At the HSE06 hybrid DFT level, Tl2PbHgSe4 in I222 shows a calculated band gap of 0.31 eV. At the r2SCAN meta-GGA level, Li$_{2}$P$_{2}$S$_{6}$ in C2/m, no. 12 shows an electronic permittivity by r2SCAN of 4.66. According to HSE06 hybrid DFT, AlBaNaH$_{6}$ in F-43m, no. 216 has a calculated band gap of 3.75 eV. At the r2SCAN meta-GGA level, DyRh3B in Pm-3m shows a volume of 14.5 Å³/atom. Experiment gives it a volume of 14.48 Å³/atom (diffraction). According to r2SCAN meta-GGA, K2TlYO4 in P2/m has a density of 5.67 g/cm³ and an energy above competing phases of 21 meV/atom. According to GGA-PBEsol, Ti$_{2}$Sc$_{3}$Sb$_{3}$ in P6$_{3}$/mcm, no. 193 has a volume of 20.3 Å³/atom. At the RPBE against the same mixture level, Cu$_{3}$Ba$_{2}$O$_{4}$Br$_{2}$ in I4/mmm, no. 139 (compare: mixture) shows an energy in RPBE above the mixture of its competing phases of -17 meV per atom. According to r2SCAN+rVV10, RhAl$_{3}$O$_{6}$ in R-3, no. 148 has a calculated band gap of 2.12 eV. At the r2SCAN meta-GGA level, Be$_{20}$Co$_{2}$Mo in Fd-3m, no. 227 shows a volume of 8.7 Å³/atom. According to r2SCAN meta-GGA, CuGe4P3 in Amm2 has a density of 4.64 g/cm³, a cohesive energy of 3.79 eV/atom and a states at Fermi level of 0.032 per eV per atom. At the r2SCAN+rVV10 level, MoBeZn$_{2}$N$_{4}$ in Pc, no. 7 shows a volume of 10.8 Å³/atom. According to HSE06 hybrid DFT, Sr2Lu6O11 in C2/m has a volume of 14.1 Å³/atom.